Simulation summary

## Mg3Au2Zn (Cmmm, No. 65)
PET-OMAD-S (machine-learned potential) results
formation energy: -0.44 eV/atom

## MgCd2ZnS4 (P-42m, No. 111)
DFT-PBEsol results
density: 4.043 g/cm³
mean distance to the nearest neighbour: 2.398 Å
lattice constant a: 5.669 Å
lattice constant c: 5.658 Å
mean distance from the S site to its 4 nearest neighbours: 2.455 Å

## PdCuAsO (P4/nmm), +0.75% biaxial strain in the (001) plane
DFT-r2SCAN results
density of states within about 0.2 eV of the Fermi level: 0.528 states/eV per atom
energy relative to the unstrained cell: 1.012 meV/atom
mean in-plane stress, positive in tension: 1.538 GPa

## KCdCrBr6 (P312, No. 149), -1% isotropic strain within the (0001) plane
PBEsol+DMFT results
largest lasting moment of a d shell in the paramagnet: 3.158 μB
largest instantaneous moment of a d shell: 3.328 μB

## NaK5P2 (P3m1)
r2SCAN-L results
formation energy: -0.31 eV/atom

## PbB2S4 (I422, No. 97)
DFT-PBEsol results
volume: 18.6 Å³/atom

## Cs2KMoBr6 (Fm-3m, No. 225)
DFT-r2SCAN results
mean electron effective mass: 0.75 m_e

## Sr2Li2STeF2 (P4mm, No. 99)
B3LYP results
calculated band gap: 3.72 eV

## AgLi2InF6 (R3, No. 146), fixed NaLi2InF6 cell
DFT-r2SCAN results
calculated band gap: 2.28 eV

## YPdGa (P-62m, No. 189), -2.4% isotropic strain within the (0001) plane
WC results
calculated band gap: 0.00 eV

## Sn2SiGeO8 (I-4m2, No. 119)
EV93 results
mean electron effective mass: 0.25 m_e

## Mo3C2 (P4/mbm)
DFT-r2SCAN results
volume: 11.0 Å³/atom

## A-site-ordered perovskite YCr4Cu3O12
DFT-PBEsol results
volume: 9.3 Å³/atom

## MnFe2Sn (P4/mmm, No. 123)
DFT (LDA) results
net magnetic moment: 0.28 μB/atom
measured: MnFe2Sn (P63/mmc): saturation moment per atom = 1.468 μB (polycrystal, 10 K)

## V2Si2O7 (Fd-3m, No. 227)
DFT-PBEsol results
lowest optical phonon at the zone centre (negative if imaginary): 82.29 cm⁻¹

## CoTe5 (Cmmm, No. 65)
DFT-r2SCAN results
volume: 29.8 Å³/atom